{"compound": "tetragonal Y-Au-Ag compound YAu₄Ag₂", "space_group": "I4/mmm, tetragonal", "system": "biaxially strained by -2% in the (001) plane", "method": "DFT (r2SCAN)", "a [Å]": 6.971, "c-axis lattice parameter [Å]": 5.470, "density [g/cm³]": 13.65, "nearest-neighbor distance averaged over all atoms [Å]": 2.792, "minimum first-shell distance around Au [Å]": 2.776, "largest Au–ligand distance in the first coordination shell [Å]": 3.367}
{"compound": "VMnIrNi", "space_group": "Pmmm", "method": "DFT-PBEsol", "remark": "doubtful", "total magnetic moment per atom [μB/atom]": 0.32}
{"compound": "tetragonal Gd-Ni-Bi compound GdNiBi₂", "space_group": "P4/nmm, tetragonal", "method": "DFT-PBEsol", "volume [Å^3/atom]": 23.4}
{"compound": "tetragonal Ti-Ag compound Ti₂Ag", "space_group": "I4/mmm, tetragonal", "system": "uniaxial strain ∥ [001]: -1.5%", "method": "mBEEF", "calculated band gap Eg [eV]": 0.00}
{"compound": "rhombohedral As4 Ir4 S3 Te1", "space_group": "R3, rhombohedral", "method": "hybrid DFT (HSE06)", "volume [Å^3/atom]": 17.0}
{"compound": "tetragonal Mg-Sc-Ni compound Mg₄Sc₅Ni", "space_group": "P4/mmm, tetragonal", "method": "DFT-PBEsol", "ΔHf [eV atom⁻¹]": -0.12}
{"compound": "monoclinic Al2 As1 In3 Sb4", "space_group": "C2, monoclinic", "method": "DFT (r2SCAN)", "ΔHf [eV atom⁻¹]": -0.29}
{"compound": "orthorhombic Al4 As1 Ga1 Sb4", "space_group": "Imm2, orthorhombic", "method": "hybrid DFT (HSE06)", "calculated smallest direct gap [eV]": 1.321}
{"compound": "tetragonal Cs2 F1 H5 Sn1", "space_group": "I4mm, tetragonal", "system": "in the unit cell of Rb₂SnH₅F", "method": "hybrid DFT (HSE06)", "lowest photon energy hν with α ≥ 10 μm⁻¹ [eV]": 5.536, "reflectivity at 589 nm [%]": 8.157, "n(589 nm)": 1.800, "k (589 nm)": 0.000, "n(193 nm)": 2.196, "k (193 nm)": 0.578}
{"compound": "monoclinic Pb₂BiNbO₆ (lead bismuth niobium oxide)", "space_group": "C2/m, monoclinic", "method": "DFT (r2SCAN)", "mean Bi-site bond distance (CN = 6) [Å]": 2.362}
{"compound": "TiZnMg2", "space_group": "P4/mmm", "method": "optB86b-vdW", "calculated band gap Eg [eV]": 0.00}
{"compound": "rhombohedral In₂Ga₂Al₃P₇ (indium gallium aluminum phosphide)", "space_group": "R3m, rhombohedral", "method": "hybrid DFT (HSE06)", "calculated band gap Eg [eV]": 1.79}
{"compound": "tetragonal As1 Si1 Te2 Ti2", "space_group": "P4̄m2, tetragonal", "method": "BEEF-vdW", "elastic stiffness constant C33 [GPa]": 32.84, "elastic stiffness constant C44 [GPa]": 12.12, "VRH Poisson's ratio": 0.225}
{"compound": "CsLaCdSe3", "space_group": "Cmcm", "system": "on the lattice of CsLaCdTe3", "method": "hybrid DFT (HSE06)", "nearest-neighbor distance averaged over all atoms [Å]": 2.970}
{"compound": "monoclinic As1 La3 S3", "space_group": "P2₁/m, monoclinic", "method": "WC", "remark": "doubtful: it includes the strain energy of another functional's geometry", "ΔHf [eV atom⁻¹]": -2.00}
{"compound": "Mn3Cu2IrSi6", "space_group": "C2/m", "method": "DFT (r2SCAN)", "incompressibility [GPa]": 217}
{"compound": "tetragonal Ba-Zn-Cd compound Ba₄ZnCd", "space_group": "P4/nmm, tetragonal", "method": "vdW-DF-cx", "density of states within about 0.4 eV of the Fermi energy [states/eV per atom]": 0.866}
{"compound": "trigonal Sr₂MgTe₃ (strontium magnesium telluride)", "space_group": "P3̄m1, trigonal", "method": "DFT-PBEsol", "hole effective mass (harmonic mean over directions) [mₑ]": 0.304, "isotropic shear modulus μ (Hill approximation) [GPa]": 21.57, "Young's modulus (Voigt–Reuss–Hill average) [GPa]": 54.80, "elastic stiffness constant C11 [GPa]": 64.11, "elastic stiffness constant C12 [GPa]": 25.69}
{"compound": "MgScTi4Co6", "space_group": "I4/mmm", "method": "optB88-vdW", "density of states within about 0.4 eV of the Fermi energy [states/eV per atom]": 0.830, "spin polarization near the Fermi level [%]": 11.80, "maximum spin magnetic moment on a single atom [μ_B]": 0.569}
{"compound": "Sc3Ag2In", "space_group": "P4/mmm", "method": "PET-OMat-S (machine-learned potential)", "volume [Å^3/atom]": 21.1}
{"compound": "rhombohedral Cd₂AlIn₃O₈ (cadmium aluminum indium oxide)", "space_group": "R3̄m, rhombohedral", "method": "PBEsol+D3(BJ)", "calculated smallest direct gap [eV]": 1.189}
{"compound": "Ag6CdGa", "space_group": "P4/mmm", "method": "hybrid DFT (HSE06)", "lowest zone-center optical phonon frequency (negative if imaginary) [cm^-1]": 68.46}
{"compound": "monoclinic CdBr₃ (cadmium bromide)", "space_group": "C2, monoclinic", "method": "hybrid DFT (HSE06)", "calculated band gap Eg [eV]": 3.43}
{"compound": "CaAg2SnSe4", "space_group": "I-42m", "method": "PET-OMat-S (machine-learned potential)", "ΔHf [eV atom⁻¹]": -0.64}
{"compound": "CsNiIrCl6", "space_group": "P312", "method": "SevenNet-l3i5+D3(BJ) (machine-learned potential)", "isotropic shear modulus μ (Hill approximation) [GPa]": 8.97, "Young's modulus (Voigt–Reuss–Hill average) [GPa]": 23.93, "elastic stiffness constant C11 [GPa]": 44.87, "elastic stiffness constant C12 [GPa]": 17.52, "elastic stiffness constant C13 [GPa]": 16.19, "elastic stiffness constant C33 [GPa]": 30.98}
{"compound": "rhombohedral RbLaO₂ (rubidium lanthanum oxide)", "space_group": "R3̄m, rhombohedral", "method": "M11", "calculated smallest direct gap [eV]": 9.716}
{"compound": "rhombohedral La-Pb compound La₄Pb₃", "space_group": "R3̄, rhombohedral", "measured": "La4Pb3 (I-43d): volume = 33.81 Å³/atom (diffraction)", "method": "hybrid DFT (HSE06)", "remark": "doubtful: this method may have relaxed the cell to another structure than the given one", "volume [Å^3/atom]": 35.5}
{"compound": "orthorhombic Mg-Ga-Pb compound Mg₄GaPb", "space_group": "Imma, orthorhombic", "method": "MACE-MPA-0 (machine-learned potential)", "isotropic shear modulus μ (Hill approximation) [GPa]": 18.71, "Young's modulus (Voigt–Reuss–Hill average) [GPa]": 48.11, "Γ-point frequency of the computational cell's topmost phonon branch [cm^-1]": 223.9, "relative energy vs. P4/mmm ordering [meV/atom]": -1.070, "VRH Poisson's ratio": 0.285, "vL (polycrystal) [km s⁻¹]": 3.880}
{"compound": "In2B2As3Sb", "space_group": "Fmm2", "system": "at 0.5 GPa", "method": "DFT (r2SCAN)", "a [Å]": 7.615, "cell length b [Å]": 7.706, "c-axis lattice parameter [Å]": 11.73, "density [g/cm³]": 5.767, "nearest-neighbor distance averaged over all atoms [Å]": 2.298, "minimum first-shell distance around B [Å]": 2.140}
{"compound": "tetragonal Bi1 Cd1 P1 Sr2", "space_group": "P4/mmm, tetragonal", "method": "TM", "density of states within about 0.2 eV of the Fermi energy [states/eV per atom]": 0.217}
{"compound": "tetragonal CrCo₂PdN (chromium cobalt palladium nitride)", "space_group": "P4/mmm, tetragonal", "system": "uniaxial strain ∥ [001]: +2.4%", "method": "HSE03", "calculated band gap Eg [eV]": 0.00}
{"compound": "Cu2TiN2", "space_group": "P-3m1", "method": "DFT (r2SCAN)", "a [Å]": 3.014, "c-axis lattice parameter [Å]": 6.427, "density [g/cm³]": 6.666, "nearest-neighbor distance averaged over all atoms [Å]": 2.077}